{"compound": "trigonal Sc2InAlN4", "space_group": "P3m1", "method": "PET-OMAD-S+D3(BJ) (machine-learned potential)", "volume per atom [Å³/atom]": 13}
{"compound": "TlGaSeTe", "space_group": "R3m", "system": "sheet, 4 layers", "method": "PBE+D3(BJ)", "mean nearest-neighbor separation [angstrom]": 2.674, "separation of the outermost nuclei along the surface normal [angstrom]": 29.80, "average layer spacing d_avg [angstrom]": 8.185}
{"compound": "tetragonal PtNiSi2", "space_group": "P4mm", "system": "(110) facet, 9.2 Å thick", "method": "LDA", "near-Fermi-level density of states (DOS, window half-width ≈ 0.2 eV) [states/eV per atom]": 0.213}
{"compound": "ilmenite-type MnNiO3", "space_group": "R-3", "method": "HSE06", "remark": "not the ground state", "calculated maximum gap around the Fermi energy [eV]": 2.531, "calculated gap between the highest occupied and lowest unoccupied levels [eV]": 2.531, "maximum local spin moment [μ_B]": 3.129, "lab value": "ordered moment = 2.2 μB (for Mn, neutron diffraction); MnNiO3 (rhombohedral, R-3): band gap = 2.2 eV (nanostructure, UV-visible absorption)"}
{"compound": "monoclinic RuNiGe2", "space_group": "P21/m", "system": "(001) facet, 18.9 Å thick", "method": "r2SCAN", "near-Fermi-level density of states (DOS, window half-width ≈ 0.2 eV) [states/eV per atom]": 0.367}
{"compound": "monoclinic In2GaAl2As5", "space_group": "Cm", "system": "neutral point defect Va_As (next to 3 Ga and 1 In), supercell of 30 atoms", "method": "PBEsol", "remark": "doubtful", "net spin magnetic moment per cell [μ_B]": 0.004, "maximum local spin moment [μ_B]": 0.000}
{"compound": "trigonal W2MoTaN4", "space_group": "P3m1", "system": "(11-20) facet, 5.8 Å thick", "method": "PBEsol", "near-Fermi-level density of states (DOS, window half-width ≈ 0.2 eV) [states/eV per atom]": 0.529}
{"compound": "rock-salt TaC", "space_group": "Fm-3m", "system": "(001) surface, 8.9 Å film", "method": "revPBE", "near-Fermi-level density of states (DOS, window half-width ≈ 0.2 eV) [states/eV per atom]": 0.305}